Simulation summary

PET-OMAD-S+D3(BJ) (machine-learned potential) run on ordered Cd0.5Zn0.5S [Pna21], (010) face, 11.9 Å thick film finished: surface formation energy = 0.68 J/m^2
MVS run on Ca2Rh4Sn3Sb [P-4m2] finished: density of states within about 0.4 eV of the Fermi energy = 0.476 states/eV per atom
PBEsol run on PtAu5Zn2 [R3m], pair in the middle configuration (remark: doubtful) finished: density of states within about 0.4 eV of the Fermi energy = 0.337 states/eV per atom, defect pairing energy (negative when pairing is favourable) = 0.187 eV
r2SCAN run on Ba5Ca [P4/mmm], (110) face, 10.3 Å thick film finished: surface formation energy = 0.35 J/m^2
r2SCAN+rVV10 run on FeCo8Ni3 [P-31m], (10-10) face, 11.1 Å thick film (remark: doubtful: it includes the strain energy of another functional's geometry) finished: surface formation energy = 2.94 J/m^2
PBEsol run on Ti4Ru [R-3m], (10-10) face, 7.7 Å thick film finished: electron work function = 3.56 eV
r2SCAN run on NbO2 [P-1] finished: density of states within about 0.2 eV of the Fermi energy = 0.237 states/eV per atom
r2SCAN run on La2YPt4Ga3 [C222], Ge substituting for Ga (8-fold site), 1 in 9 (remark: doubtful) finished: energy of substitution = -0.10 eV
HSE06 run on Tl3CO3F [P63/m] finished: calculated largest eigenvalue gap in the neighborhood of the Fermi level = 3.585 eV, calculated energy gap between occupied and unoccupied states = 3.585 eV
HSE06 run on Zr2TaGe2 [P4/mbm], neutral Zr vacancy, 40-atom cell finished: density of states within about 0.4 eV of the Fermi energy = 0.393 states/eV per atom
PBEsol run on α-Na2UO4 finished: a-axis lattice constant = 5.687 Å, length of lattice vector b = 9.756 Å, c-axis length = 3.494 Å; vs experiment: a = 9.762, b = 5.729, c = 3.496 Å (295 K, on the paper's own axes)
BEEF-vdW run on anatase TiO2 finished: calculated largest eigenvalue gap in the neighborhood of the Fermi level = 2.090 eV, calculated energy gap between occupied and unoccupied states = 2.090 eV; vs experiment: band gap 3.2 eV (anatase, bulk)
r2SCAN run on In2GeS [I-42d] (remark: doubtful) finished: harmonic mean of the directional hole effective masses = 0.093 m_0
HSE06 run on RbAuSeS2 [C2/c], (100) face, 12.1 Å thick film (remark: doubtful: the cells may differ in a second way, such as a distortion that only some of them made, so their differences needn't come from the stated change) finished: E_vac − E_VBM = 5.55 eV
HISS run on NbNi2Si2 [I4/mmm], (100) surface, 5.4 Å film (remark: doubtful: it includes the strain energy of another functional's geometry) finished: surface formation energy = 2.69 J/m^2
r2SCAN run on Fr2SnI4 [I4/mmm], (001) face, 9.6 Å thick film finished: E_vac − E_VBM = 4.23 eV
PET-OMat-S (machine-learned potential) run on ordered Ga0.6Al0.4As0.6Sb0.4 [Imm2], neutral Al vacancy (next to 2 As and 2 Sb), supercell size: 30 atoms, reference: pure elements finished: formation enthalpy = 2.50 eV
SevenNet-0 (machine-learned potential) run on HfTiCrSi2 [Cmmm] (remark: doubtful: it relaxed to a cell whose proportions differ from the given one's by over 8%) finished: polycrystalline transverse sound velocity = 2.878 km/s, Debye characteristic temperature from elastic data = 388.3 K
PBEsol run on SrPd2InSn, (100) film, about 9 Å thick (on the ordered crystal's own axes) finished: density of states within about 0.2 eV of the Fermi energy = 0.586 states/eV per atom
HSE06 run on BaNiGe [Cmce], (001) surface, 3.9 Å film finished: calculated direct band gap = 1.050 eV
r2SCAN run on SrCaF2 [R-3m], O substituting for F, 6.25% O (remark: doubtful: the average over energy may be far from the value at the Fermi level itself, and can even change the other way) finished: density of states within about 0.4 eV of the Fermi energy = 0.269 states/eV per atom
r2SCAN run on Sc4SiSe3 [I4/mmm], (100) face, 10.8 Å thick film finished: electron work function = 3.23 eV
MACE-MPA-0 (machine-learned potential) run on WMnFeAl [F-43m] finished: Hill-averaged shear modulus G_H = 86.79 GPa, isotropic Young's modulus in the Voigt–Reuss–Hill (VRH) scheme = 229.8 GPa, C11 = 300.2 GPa, C12 = 176.6 GPa, C44 = 109.0 GPa, polycrystalline Poisson's ratio ν (Hill average) = 0.324
HSE06 run on CoTe [P4/nmm], 2D slab, 4-layer-thick film finished: electron work function = 4.38 eV